DFT results

crystal  space group  system  lab value  method  remark  result
cubic pyrochlore Sc₂Ge₂O₇  -  F in an interstitial position  -  the study of a defect (r2SCAN, against HSE06's band edges)  -  ΔE_f of the defect at midgap under optimal growth conditions for its formation 2.49 eV; ΔE_f of the interstitial (E_F at mid-gap, μ of the pure element) -0.50 eV
NbV₃O₈  P2/m  -  -  r2SCAN+U  the magnetic order is undecided  maximum local magnetic moment 1.41 μB; magnetization 0.37 T; magnetic energy difference ΔE = E_other − E_FM (lowest-energy other order) 0.0 meV per magnetic atom
BaPd₃Au₂  Cmmm  (1 0 0) surface  -  r2SCAN  -  work function 4.19 eV
SrEu₂Zn  P4/mmm  -  -  r2SCAN+rVV10  -  magnetic moment per atom 0.00 μB per atom
KAg₁₅Ga₁₆Se₂₄S₈  P1  (1 1 0) surface  -  r2SCAN  -  specific surface energy 0.37 J/m2
UNiGa₅  P4/mmm  (1 1 3) surface  -  r2SCAN  -  specific surface energy 1.36 J/m2
NbFe₆Ge₆  P6/mmm  -  volume = 13.40 Å³/atom (diffraction)  r2SCAN  -  mean atomic volume 13.6 Å³/atom
BaMnF₄  Cmc2₁  -  -  r2SCAN+U  -  shear modulus 24 GPa; modulus of elasticity 62 GPa
BaNi₂F₆  P3̄1m  -  -  r2SCAN+U  -  shear modulus 24 GPa; modulus of elasticity 64 GPa
ZrCuSn  Pnma  -  -  r2SCAN  -  mean atomic volume 18.6 Å³/atom
Cs₂TeO₂F₄  C2/m  -  -  r2SCAN+rVV10  -  theoretical density 4.97 g/cc; energy relative to the most stable decomposition products -67 meV per atom; energy of cohesion 3.78 eV atom⁻¹
NaIrSe₂  P3̄m1  -  -  r2SCAN+rVV10  -  theoretical density 7.66 g/cc; energy relative to the most stable decomposition products -21 meV per atom; energy of cohesion 4.26 eV atom⁻¹
MnInO₃  P6₃/mmc  neutral vacant O site, O-rich  -  r2SCAN  -  E_f 3.77 eV
Heusler CuAuZn₂  Fm3̄m  (1 1 0) surface  -  BEEF-vdW, on RPBE's structures  -  adsorption energy ΔE_ads of OH calculated with the BEEF-vdW functional -0.18 eV; BEEF-vdW chlorine adsorption energy E_ads -0.89 eV; BEEF-vdW adsorption energy of Cl relative to that of OH -0.71 eV
Bi₅Cu₄S₁₀  C2/m  -  -  r2SCAN+rVV10  -  crystal elongation from the Wulff construction 1.06; flatness of the equilibrium crystal shape 1.23; percentage area of the main crystallographic form in the equilibrium habit 29 %; surface energy weighted by Wulff facet area fractions 0.50 J/m2; E_f of a 5 nm nanoparticle -0.292 eV atom⁻¹; ECS sphericity 0.91
Mn24Ni5  C2  (001) surface  -  RPBE  on (001), next to Mn  E_a(N₂(g) dissociative adsorption, RPBE) 0.31 eV; RPBE dissociative adsorption energy of N₂ (adjacent fragments) -2.15 eV
β-Ca2SiO4  P21/c  (10-1) surface  -  r2SCAN  -  E_vac − E_VBM 6.10 eV
Fe₇Si₄O₁₆  P2₁/c  -  -  r2SCAN+U  -  magnetic moment per atom 0.00 μB per atom
chalcopyrite AgInS₂  -  (1 1 0) surface  -  r2SCAN  -  specific surface energy 0.45 J/m2
MgAl₂GeN₄  Pmn2₁  -  -  a hybrid's calculation of manganese's light (HSE06 ΔSCF on r2SCAN+U's structure, scaled to measurement)  -  Mn²⁺ emission energy 2.036 eV
Mg₂AgAl  Cmcm  (0 0 1) surface  -  r2SCAN  on (001), next to Ag, Al and Mg  r2SCAN energy of H₂ fragments coadsorbed on neighboring sites -0.33 eV
Hf₆Pb₂Si  P6̄2m  -  -  r2SCAN  -  crystal elongation from the Wulff construction 1.16; flatness of the equilibrium crystal shape 1; percentage area of the main crystallographic form in the equilibrium habit 41.2 %; surface energy weighted by Wulff facet area fractions 1.76 J/m2; E_f of a 5 nm nanoparticle -0.096 eV atom⁻¹; ECS sphericity 0.96
Y₂Sc₃Pd₄Si₆  Immm  -  -  r2SCAN  -  mean atomic volume 17.6 Å³/atom
WMoO₆  Amm2  Bi-on-Mo substitution  -  r2SCAN, against HSE06's band edges  -  position of the defect's donor level below E_CBM 1.20 eV; acceptor energy level E_A measured from the top of the valence band 1.79 eV; deepest defect transition level, from the nearer of the VBM and CBM 1.20 eV
Zr₃SiO₈  I4̄2m  (1 0 3) surface  -  r2SCAN  -  specific surface energy 1.52 J/m2
NZP-type RbZr₂(AsO₄)₃  -  -  -  r2SCAN  -  computed energy gap 5.22 eV
Cu₂HgSnTe₄  I4̄2m  (0 0 1) surface  -  the study of adsorption in BEEF-vdW (on RPBE's structures)  -  BEEF-vdW error estimate for E_ads(H) 0.14 eV; BEEF-vdW error estimate for E_ads(S) 0.09 eV; BEEF-vdW ensemble uncertainty in the adsorption energy difference between H and S 0.10 eV
AlGeTe  R3̄m  -  -  the RPA on parting layers (on PBEsol's orbitals, with optB88-vdW's spacing and relaxation)  -  RPA interlayer binding energy 13.0 meV/Å^2
ZrAs  I4₁md  -  -  r2SCAN  -  maximum local magnetic moment 0.31 μB; magnetization 0.00 T; Fermi-level spin polarization magnitude 0.00 %; magnetic energy difference ΔE = E_other − E_FM (lowest-energy other order) -11.4 meV per magnetic atom
Ba₃As₂P  P6̄2m  -  -  HSE06  -  magnetic moment per atom 0.00 μB per atom
Zn₈Te₇Se  F4̄3m  -  -  derived from a search for surface states (r2SCAN+rVV10)  -  semi-local surface gap normalised to the bulk value, E_g,surf/E_g,bulk 100 %
Mn3Ni12As  Im-3m  -  -  r2SCAN  -  bulk elastic modulus 187 GPa